Calculated properties

GePb4C (No. 156) by r2SCAN -> atomic volume 27.5 Å³ per atom
AgTlTe (Pnma) by MACE-MPA-0 (machine-learned potential) -> atomic volume 29.4 Å³ per atom [experiment: volume = 27.44 Å³/atom (diffraction)]
CaF2-type nickel disilicide, 4 GPa by r2SCAN -> atomic volume 12.7 Å³ per atom [experiment: NiSi2 (Fm-3m) at ambient pressure: volume = 13.17 Å³/atom (diffraction)]
copper hafnium fluoride CuHfF6 (No. 2) by PET-MAD-S 1.6 (machine-learned potential) (remark: doubtful) -> atomic volume 13.5 Å³ per atom
YInAl2N4 (Pmmm), at 5 GPa by PBEsol -> atomic volume 11.0 Å³ per atom
octalithium stannate (Li8SnO6) (No. 148) by rigid-ion Morse (force field) -> atomic volume 8.9 Å³ per atom [experiment: volume = 8.77 Å³/atom (diffraction)]
hafnium zirconium titanium oxide HfZr2TiO8 (No. 65), -3% (001) biaxial strain by PET-MAD-S 1.6 (machine-learned potential) -> atomic volume 11.7 Å³ per atom
Al3As2P (No. 156) by PET-MAD-S 1.6 (machine-learned potential) -> atomic volume 22.1 Å³ per atom
zirconium vanadium nitride ZrV4N5 (No. 71) by GFN1-xTB (tight binding) (remark: doubtful: it relaxed to a cell whose proportions differ from the given one's by over 8%) -> atomic volume 8.5 Å³ per atom
Hf3TaTi2N6 (C2/m), -4.5% biaxial strain in the (001) plane by r2SCAN -> atomic volume 10.2 Å³ per atom
Ru-Ni-Cu compound RuNiCu3 (No. 107), -1.6% (110) biaxial strain by PET-OMat-S (machine-learned potential) -> atomic volume 11.9 Å³ per atom
silica (SiO2) (No. 82), +0.75% (110) biaxial strain by PET-OMAD-S (machine-learned potential) -> atomic volume 16.5 Å³ per atom [experiment: unstrained SiO2 (P3121): volume = 12.62 Å³/atom (diffraction)]